Computed values

Hf1 Nb1 [Fd3̄m, No. 227] | PBEsol+DMFT | theoretical band gap Eg 0.00 eV [experiment: Hf1 Nb1 (phase not stated): band gap = 0 eV (a metal, no gap)]
As2 Na1 O7 Y1 [C2, No. 5], uniaxial strain ∥ [100]: -2% | DSH | theoretical band gap Eg 8.21 eV
Ag1 Sb1 [Fm3̄m, No. 225] | r2SCAN meta-GGA | theoretical band gap Eg 0.00 eV
Ba1 Hf1 O5 Si1 [C2/c, No. 15] | DFT-LDA | theoretical band gap Eg 4.31 eV
ZB gallium monoarsenide, shear strain of +2.25% between the [110] and [001] directions | HSE06 hybrid DFT | theoretical band gap Eg 1.29 eV [experiment: unstrained GaAs (F-43m): band gap = 1.43 eV (bulk)]
La1 Mg1 Pd2 Si1 [I4̄m2, No. 119] | r2SCAN meta-GGA | theoretical band gap Eg 0.00 eV
Ag1 F6 Te1 [Fm3̄m, No. 225], under biaxial strain of +2.4% in the (111) plane | HISS | theoretical band gap Eg 0.00 eV
Ba2 Ge5 Pd2 Si1 [Amm2, No. 38], shear strain of +1.2% between the [010] and [100] directions | r2SCAN meta-GGA | theoretical band gap Eg 0.00 eV
Hf3Se4Te2 [C2/m] | HSE06+D3(BJ) | theoretical band gap Eg 0.24 eV
Li2 Na1 S4 Ta1 [P4̄2m, No. 111] | evGW@r2SCAN | theoretical band gap Eg 6.54 eV
Ru2RhCo [P2/m], on the lattice of Ru2RhPt | DFT-LDA | theoretical band gap Eg 0.00 eV
trigonal BaSi2 [P-3m1], -2.25% biaxial strain in the (11-20) plane, other dimensions held | WC | theoretical band gap Eg 0.00 eV [experiment: unstrained BaSi2 (Pnma): band gap = 1.24 eV (diffuse reflectance)]
Cu1 Ge1 La1 Y1 [Amm2, No. 38] | optB86b-vdW | theoretical band gap Eg 0.00 eV
Hf1 N2 Zn1 [I4₁/amd, No. 141] | HSE06 hybrid DFT | theoretical band gap Eg 2.04 eV
As1 Au3 Te4 [I4̄2m, No. 121], under biaxial strain of +2.25% in the (001) plane | r2SCAN+D4 | theoretical band gap Eg 0.00 eV
As3 Nb3 P1 Sb2 Ta3 [C2, No. 5], -2.25% (001) biaxial strain, out-of-plane dimension fixed | HSE06 hybrid DFT | theoretical band gap Eg 0.00 eV
Au3 Zn1 [Cmmm, No. 65] | WC | theoretical band gap Eg 0.00 eV
Ti2SiC [P4/mmm], -0.5% uniaxial strain along [100] | HSE06 hybrid DFT | theoretical band gap Eg 0.00 eV
cadmium zirconate [Pnma, No. 62], at the lattice parameters of CaZrO₃ | evGW@r2SCAN | theoretical band gap Eg 4.01 eV
Ba2 Lu1 O6 P1 [Fm3̄m, No. 225] | TASK | theoretical band gap Eg 6.26 eV
silver zinc phosphate [I4̄, No. 82], under biaxial strain of +0.8% in the (001) plane | GGA-PBEsol | theoretical band gap Eg 1.76 eV
Hf1 Ti1 Zr2 [Cmmm, No. 65] | GGA-PBEsol | theoretical band gap Eg 0.00 eV
Ag1 Au3 Sb1 Sn1 [Pmm2, No. 25] | rMS-RPBEl | theoretical band gap Eg 0.00 eV
Zr5Cr [Cmmm] | r2SCAN meta-GGA | theoretical band gap Eg 0.00 eV
orthorhombic Cu2GeSe3 [Imm2], -1% biaxial strain in the (010) plane | GGA-PBEsol | theoretical band gap Eg 0.00 eV [experiment: unstrained Cu2GeSe3 (Imm2): band gap = 0.78 eV (direct)]
Cd8 S6 Se1 Te1 [R3m, No. 160], +2% uniaxial deformation along [0001], cell otherwise fixed | HSE06 hybrid DFT | theoretical band gap Eg 0.45 eV
Hg1 Pb4 S5 [R3̄m, No. 166] | HSE06 hybrid DFT | theoretical band gap Eg 1.01 eV
N3 Nb2 V1 [Amm2, No. 38] | WC | theoretical band gap Eg 0.00 eV
Cs2 O8 Pb1 S2 [R3̄m, No. 166] | evGW0@PBEsol | theoretical band gap Eg 6.44 eV
gadolinium oxide fluoride [P4/nmm, No. 129] | B3LYP | theoretical band gap Eg 4.30 eV
Ba1 N2 Zr1 [P4/nmm, No. 129] | DSH | theoretical band gap Eg 2.35 eV [experiment: band gap = 1.97 eV (polycrystal, optical absorption edge)]
C1 O3 Zr4 [Pm3̄m, No. 221] | HISS+SOC | theoretical band gap Eg 0.00 eV